beta-Si3N4 (P63/m): theory against experiment

### Young's modulus
| source | value | notes |
|---|---|---|
| PBEsol | 304.3 GPa | calculated |
| PET-OMat-S+D3(BJ) (machine-learned potential) | 303.7 GPa | calculated |
| r2SCAN+rVV10 | 334 GPa | calculated |
| non-SCC DFTB (tight binding) | 286.6 GPa | calculated |
| r2SCAN | 336 GPa | calculated |
| CHGNet 0.3.0 (machine-learned potential) | 239.2 GPa | calculated |
| PET-OMAD-S (machine-learned potential) | 280.1 GPa | calculated |
| PET-MAD-S 1.6 (machine-learned potential) | 313.8 GPa | calculated |
| PET-OMat-S (machine-learned potential) | 302.1 GPa | calculated |
| HSE06 | 335 GPa | calculated |
| PBE | 307 GPa | calculated |
| expt. | 310 GPa | ceramic, hot-pressed, >95% Si3N4 |
| expt. | 300 GPa | ceramic, hot-pressed tool material |
| expt. | 304 GPa | β, ceramic, sintered |

### Density
| source | value | notes |
|---|---|---|
| LDA | 3.222 g/cm³ | calculated |
| r2SCAN+rVV10 | 3.21 g/cm³ | calculated |
| PBEsol | 3.177 g/cm³ | calculated |
| PBE | 3.13 g/cm³ | calculated |
| r2SCAN | 3.2 g/cm³ | calculated |
| HSE06 | 3.21 g/cm³ | calculated |
| expt. | 3.1 g/cm³ | β, ceramic, hot-pressed |
| expt. | 3.187 g/cm³ | β, X-ray density |
| expt. | 3200 kg/m³, or 3.2 g/cm³ | β |

### C44
| source | value | notes |
|---|---|---|
| CHGNet 0.3.0 (machine-learned potential) | 82.88 GPa | calculated |
| PET-OMat-S+D3(BJ) (machine-learned potential) | 94.53 GPa | calculated |
| r2SCAN | 109 GPa | calculated |
| PET-MAD-S 1.6 (machine-learned potential) | 106.4 GPa | calculated |
| PBEsol | 96.68 GPa | calculated |
| PET-OMAD-S (machine-learned potential) | 83.7 GPa | calculated |
| non-SCC DFTB (tight binding) | 87.17 GPa | calculated |
| PET-OMat-S (machine-learned potential) | 95.12 GPa | calculated |
| PBE | 99.67 GPa | calculated |
| expt. | 117 GPa | β, ceramic, single-crystal constants from X-ray elastic constants via Kröner model, gas-pressure sintered, X-ray diffraction sin²ψ |
| expt. | 108 GPa | single crystal, Brillouin scattering |

### Volume
| source | value | notes |
|---|---|---|
| r2SCAN | 10.4 Å³/atom | calculated |
| MS2 | 10.37 Å³/atom | calculated |
| PBE | 10.63 Å³/atom | calculated |
| PBE0 | 10.34 Å³/atom | calculated |
| CHGNet 0.3.0+D3(BJ) (machine-learned potential) | 10.43 Å³/atom | calculated |
| non-SCC DFTB (tight binding) | 10.46 Å³/atom | calculated |
| vdW-DF-cx | 10.62 Å³/atom | calculated |
| PET-MAD-S 1.6 (machine-learned potential) | 10.39 Å³/atom | calculated |
| PET-OMat-S (machine-learned potential) | 10.62 Å³/atom | calculated |
| HSE06 | 10.37 Å³/atom | calculated |
| PBEsol | 10.48 Å³/atom | calculated |
| SevenNet-l3i5 (machine-learned potential) | 10.61 Å³/atom | calculated |
| LDA | 10.28 Å³/atom | calculated |
| rSCAN | 10.35 Å³/atom | calculated |
| expt. | 10.39 Å³/atom | 200 K, diffraction |
| expt. | 10.39 Å³/atom | 150 K, diffraction |
| expt. | 10.40 Å³/atom | 295 K, diffraction |

### C13
| source | value | notes |
|---|---|---|
| PET-OMAD-S (machine-learned potential) | 116.7 GPa | calculated |
| non-SCC DFTB (tight binding) | 188.5 GPa | calculated |
| PET-MAD-S 1.6 (machine-learned potential) | 109.4 GPa | calculated |
| PET-OMat-S+D3(BJ) (machine-learned potential) | 112.9 GPa | calculated |
| PET-OMat-S (machine-learned potential) | 106.3 GPa | calculated |
| r2SCAN | 113 GPa | calculated |
| PBE | 105.1 GPa | calculated |
| CHGNet 0.3.0 (machine-learned potential) | 107.6 GPa | calculated |
| PBEsol | 113.5 GPa | calculated |
| expt. | 127 GPa | β, single crystal |
| expt. | 120 GPa | β, whiskers |

### Electronic dielectric constant
| source | value | notes |
|---|---|---|
| PBEsol | 4.311 | calculated |
| r2SCAN shifted to the HSE06 gap | 3.82 | calculated |
| HSE06 | 3.93 | calculated |
| PBE+D3(BJ) | 4.249 | calculated |
| BLYP | 4.14 | calculated |
| r2SCAN+D4 | 3.997 | calculated |
| LDA | 4.262 | calculated |
| RPBE | 4.223 | calculated |
| r2SCAN+rVV10 with independent particles and HSE06's gap | 3.83 | calculated |
| r2SCAN+D3(BJ) | 4.005 | calculated |
| r2SCAN | 4 | calculated |
| PBEsol+D3(BJ) | 4.311 | calculated |
| PBE | 4.267 | calculated |
| revPBE | 4.253 | calculated |
| expt. | 4 | - |